DFT results

Compound, Symmetry, Case, Method, Remark, Result, experiment
SrMgF4 (strontium magnesium fluoride), #63, conduction-band electrons, r2SCAN with spin–orbit coupling, -, Seebeck coefficient at 300 K (doping 1e+18 per cm³) -424 μV/K; Seebeck coefficient at 300 K (doping 1e+19 per cm³) -232 μV/K; Seebeck coefficient at 300 K (doping 1e+20 per cm³) -79 μV/K, -
Na2Mg(SeO4)2·2H2O, #2, -, HSE06, -, electronic permittivity 2.48; refractive index 1.58; birefringence 0.043; reflectance below the gap 0.050; electronic polarisability 16.2 Å³ per formula unit, -
CoSnS, P21/c, at 600 K, r2SCAN, -, lattice thermal conductivity within one 100 nm grain (a) 3.3 W/(m K); lattice thermal conductivity within one 100 nm grain (b) 3.4 W/(m K); lattice thermal conductivity within one 100 nm grain (c) 3.5 W/(m K), -
K2SnCl6 (potassium hexachlorostannate), #14, hole transport, r2SCAN with spin–orbit coupling, -, highest power factor over relaxation time (300 K) 15 ×10¹⁰ W/(m K² s); highest power factor over relaxation time (600 K) 19 ×10¹⁰ W/(m K² s); highest power factor over relaxation time (900 K) 20 ×10¹⁰ W/(m K² s), -
Ba3Bi2O16P4, #15, -, r2SCAN, -, "rms displacement at 298 K (Ba, a) 0.099 Å; rms displacement at 298 K (Ba, b) 0.091 Å; rms displacement at 298 K (Ba, c) 0.100 Å; rms displacement at 298 K (Bi, a) 0.088 Å; rms displacement at 298 K (Bi, b) 0.098 Å; rms displacement at 298 K (Bi, c) 0.106 Å", -
Ga5La3O14Zr, #150, -, r2SCAN, -, volume 13.4 Å³ per atom, -
Ca3Si2Sr, #26, -, HSE06 with spin–orbit coupling, -, undoped conductivity over relaxation time (600 K) 0.0020 ×10¹⁸ per Ω m s; undoped conductivity over relaxation time (900 K) 0.051 ×10¹⁸ per Ω m s, -
HoFeO3 (holmium orthoferrite), #62, -, r2SCAN+U, -, volume 11.2 Å³ per atom, volume = 11.22 Å³/atom (diffraction)
AgSe3ThTl, #63, -, r2SCAN+rVV10, -, "rms displacement at 298 K (Th, a) 0.077 Å; rms displacement at 298 K (Th, b) 0.120 Å; rms displacement at 298 K (Th, c) 0.089 Å; rms displacement at 298 K (Se, a) 0.105 Å; rms displacement at 298 K (Se, b) 0.115 Å; rms displacement at 298 K (Se, c) 0.114 Å", -
Cu3F4H2O2, #14, -, r2SCAN and HSE06, -, electronic permittivity 2.69; ionic permittivity 3.34; refractive index 1.64; birefringence 0.082; reflectance below the gap 0.059; electronic polarisability 9.56 Å³ per formula unit, -
Cd2Si2AsP3, C2, -, r2SCAN, -, highest phonon frequency 497 cm-1; highest longitudinal phonon frequency at gamma 497 cm-1; mean phonon frequency 246 cm-1; Debye temperature of the mean phonon frequency 473 K; widest phonon gap 64 cm-1; zero point energy 45.8 meV/atom, -
GaSiTe, #166, -, HSE06 with spin–orbit coupling, -, undoped Seebeck coefficient (600 K) -54 μV/K; undoped Seebeck coefficient (900 K) -46 μV/K, -
Br6Mn15O20, #225, -, r2SCAN+U, -, rms displacement along one axis at 0 K (Mn) 0.039 Å; rms displacement along one axis at 0 K (O) 0.054 Å; rms displacement along one axis at 0 K (Br) 0.045 Å, -
AlTe, C2/m, -, r2SCAN+rVV10, without LO-TO splitting, top optical phonon 441 cm⁻¹, -
TaRuSb, F-43m, -, r2SCAN, -, powder d 32.8 pm/V; largest d with pump and harmonic polarised alike 44.8 pm/V; refractive index 4.199; Miller ratio 0.007 pm/V, -
Li6O7Pb2, #2, -, r2SCAN, -, rms displacement along one axis at 298 K (Li) 0.128 Å; rms displacement along one axis at 298 K (Pb) 0.076 Å; rms displacement along one axis at 298 K (O) 0.111 Å, -